- Tl$_3$Se$_4$H$_4$ (P$\bar{1}$): r2SCAN+rVV10 R at λ = 450 nm 23 %, R at λ = 550 nm 28 %, R at λ = 633 nm 33 %, R at λ = 650 nm 33 %
- BiCa$_2$K$_2$P (P4mm): r2SCAN+rVV10 shifted to the HSE06 gap n(0) 2.49, ε$_∞$ 6.19, real refractive index (589 nm) 2.99, birefringence Δn at long wavelengths 0.023, birefringence value (Δn) at λ = 589 nm 0.129, direct-transition absorption onset at α = 1 × 10⁴ cm⁻¹ 1.80 eV
- Ga$_3$Pd$_4$Si (R3): r²SCAN elastic stiffness constant C$_{15}$ -4.8 GPa
- MoSc$_2$BiO$_8$ (Cmmm): r²SCAN T$_{lum}$ (film thickness 10 nm) 77 %, width of the hyperbolic region 1.08 eV, avg. Im ε$_{inter}$ for λ from 800 to 2500 nm 0.01
- GaRuNi$_{14}$ (Amm2): r²SCAN d$_{NN}$(Ni–Ni) 2.46 Å, shortest Ni–Ga bond length 2.49 Å, shortest Ni–Ru bond length 2.49 Å
- UPmBa$_2$O$_6$ (Fm$\bar{3}$m): HSE (remark: 4f moments left out) magnitude of the largest U magnetic moment within atomic spheres 0.87 μ_B
- Sn$_3$ZnRh$_2$Ca$_2$ (Cm): r²SCAN elastic stiffness constant C$_{46}$ -2.6 GPa
- Ti2VAlC (P4/mmm): r²SCAN average Ti Bader charge 1.29 e, average V Bader charge 0.77 e, average Al Bader charge -1.04 e, average C Bader charge -2.31 e
- Pd$_2$Ni (Immm): r²SCAN magnetic moment 0.53 Bohr magnetons per atom
- AcPbNaCl$_6$ (P4$_2$nm): r2SCAN+rVV10 energy above the convex hull 109 meV atom⁻¹, cohesive energy 3.94 eV per atom, volumetric mass density 3.87 g cm⁻³, spin-orbit-corrected formation energy per atom -2.135 eV per atom
- Al$_2$Ta$_2$Ti (P4/mbm): r²SCAN d$_{NN}$(Al–Al) 2.49 Å, shortest Ta–Al bond length 2.63 Å, shortest Ti–Al bond length 2.75 Å
- In$_4$PtY$_5$ (P4/mmm): r²SCAN G-modulus 28.6 GPa, E 75.4 GPa, Poisson's ratio 0.32, volumetric mass density 7.17 g cm⁻³, bulk modulus under hydrostatic loading 68.4 GPa, elastic anisotropy index Aᵁ 1.7
- PbFeIO6 (P312): r²SCAN maximum integrated spin magnetization within an atomic sphere 3.91 μ_B
- Ga$_2$InTl$_3$I$_6$ (C2/m): r2SCAN+rVV10 Tl 6s orbital occupancy per atom 2.0, occupied Tl 6s band centre relative to the VBM -4.84 eV, Tl 6p orbital occupancy per atom 1.0, In 5s orbital occupancy per atom 1.9, occupied In 5s band centre relative to the VBM -2.98 eV, In 5p orbital occupancy per atom 1.0
- PuCrO$_6$ (C2): r2SCAN+rVV10 heat of formation -2.19 eV per atom
- (N$_2$H$_6$)Br$_2$·2H$_2$O (P2$_1$/c): r2SCAN+rVV10 N 2p orbital occupancy per atom 3.7, occupied N 2p band centre relative to the VBM -8.20 eV, H 1s orbital occupancy per atom 0.4, occupied H 1s band centre relative to the VBM -7.62 eV, O 2p orbital occupancy per atom 5.0, occupied O 2p band centre relative to the VBM -4.74 eV
- PbUSiO6·H2O (P21/c): r2SCAN shifted to the HSE06 gap n(0) 1.92, ε$_∞$ 3.68, real refractive index (589 nm) 1.96, birefringence Δn at long wavelengths 0.098, birefringence value (Δn) at λ = 589 nm 0.088, Abbe value 27; vs experiment: refractive index 1.91 (kasolite, at 589 nm)
- MnCs$_2$SiSe$_4$ (Fddd): r2SCAN+rVV10 Mn quadrupolar coupling magnitude 15.3 MHz, highest nuclear quadrupole resonance frequency of manganese 4.56 MHz, electric field gradient V$_{zz}$ at Si 0.188 ×10²¹ V/m², asymmetry parameter of the electric field gradient at Si 0.35, electric field gradient V$_{zz}$ at Se 25.4 ×10²¹ V/m², asymmetry parameter of the electric field gradient at Se 0.36
- Pt2CuSn (I4/mmm): r²SCAN electric field gradient V$_{zz}$ at Cu -3.67 ×10²¹ V/m², asymmetry parameter of the electric field gradient at Cu 0.00, Cu quadrupolar coupling magnitude 19.5 MHz, highest nuclear quadrupole resonance frequency of copper 9.76 MHz, electric field gradient V$_{zz}$ at Sn -5.43 ×10²¹ V/m², asymmetry parameter of the electric field gradient at Sn 0.00
- Al$_2$IrCo (P4/mmm): r²SCAN 3d-projected local density of states at the Fermi level per eV per cobalt atom 0.32, 5d-projected local density of states at the Fermi level per eV per iridium atom 0.14, 3p-projected local density of states at the Fermi level per eV per aluminum atom 0.096
- Ag$_6$LaSi$_2$ (P4/mmm): r²SCAN ħω_p (intraband, unscreened) 4.90 eV, minimum unscreened ħω_p over polarizations 4.60 eV, lowest bulk plasmon energy 10.57 eV, plasmonic figure of merit −ε′/ε″ at 633 nm 0.29, solar absorptivity of the opaque material 36 %, T$_{lum}$ (film thickness 10 nm) 30 %
- CuTa$_4$B (P4/mcc): r²SCAN cell volume per atom 14.7 A^3/atom
- Sn$_2$IrTi$_8$ (Immm): r²SCAN Ti 3d orbital occupancy per atom 3.0, E$_F$-referenced center of mass of the occupied Ti 3d partial DOS -1.51 eV, Ir 5d orbital occupancy per atom 7.8, E$_F$-referenced center of mass of the occupied Ir 5d partial DOS -3.96 eV, Sn 5s orbital occupancy per atom 1.4, E$_F$-referenced center of mass of the occupied Sn 5s partial DOS -8.43 eV
- A15 W: r²SCAN (remark: metallic, and in good metals electrons carry most of the heat) κ$_e$ (Wiedemann–Franz, 300 K) 58 W/(m·K), B/G 2.19, v$_l$ 5.18 km/s, speed of sound (transverse waves) 2.76 km/s, average sound speed v$_{avg}$ 3.08 km/s, characteristic Debye temperature Θ 363 K, glass limit of κ$_{lat}$ 0.93 W/(m·K); vs experiment: W (Im-3m): transverse speed of sound 2.89 km/s (ultrasonic), Debye temperature 384.3 K (from elastic constants, ultrasonic elastic constants at low temperature); W (Pm-3n): longitudinal speed of sound 4.907 km/s (film, picosecond ultrasonics)
- Al$_2$Cu$_3$Th (Cmmm): r²SCAN Fermi-level density of states g(E$_F$) in the presence of SOC 0.35 per eV per atom
- PdY$_2$Si$_2$ (C2/m): r²SCAN elastic stiffness constant C$_{44}$ 69.1 GPa, elastic stiffness constant C$_{55}$ 63.7 GPa, elastic stiffness constant C$_{66}$ 73.0 GPa, elastic stiffness constant C$_{15}$ -3.0 GPa, elastic stiffness constant C$_{25}$ 6.7 GPa, elastic stiffness constant C$_{35}$ 9.9 GPa
- ordered Mg$_{1.5}$Cd$_{1.5}$Rh (P$\bar{6}$2m): r²SCAN absorption cross section per unit volume of a small sphere in water from 400 to 700 nm 17 μm²/μm³, absorption cross section per unit volume of a small sphere in water from 700 to 1350 nm 4.8 μm²/μm³
- Al$_3$PtCa$_3$Si$_2$ (P$\bar{6}$2m): r²SCAN ε″ (interband, 3 eV) 19, ε″ (interband, 5 eV) 7.3
- V$_2$NaO$_4$ (Pmmn): r2SCAN+U hydrostatic pressure coefficient of the energy gap -17.1 meV/GPa, calculated band-gap deformation potential dE_g/d ln V 1.29 eV, calculated direct-gap volume deformation potential a$_V$ 1.29 eV, normalized volume derivative of the magnetic moment, (V/M)(dM/dV) 0.09, bulk modulus under hydrostatic loading 75.2 GPa
- Ba2P2O7 (P1): r²SCAN elastic stiffness constant C$_{24}$ -6.7 GPa, elastic stiffness constant C$_{25}$ 2.3 GPa, elastic stiffness constant C$_{26}$ 14.1 GPa, elastic stiffness constant C$_{34}$ -5.7 GPa, elastic stiffness constant C$_{35}$ -2.9 GPa, elastic stiffness constant C$_{36}$ -3.5 GPa
- Au$_4$Fe (I4/mmm): r²SCAN 3d-projected local density of states at the Fermi level per eV per iron atom 0.93, 5d-projected local density of states at the Fermi level per eV per gold atom 0.095
- Pt$_5$Ge (C2/m): r²SCAN electric field gradient V$_{zz}$ at Ge 9.99 ×10²¹ V/m², asymmetry parameter of the electric field gradient at Ge 0.36, Ge quadrupolar coupling magnitude 47.3 MHz, highest nuclear quadrupole resonance frequency of germanium 7.81 MHz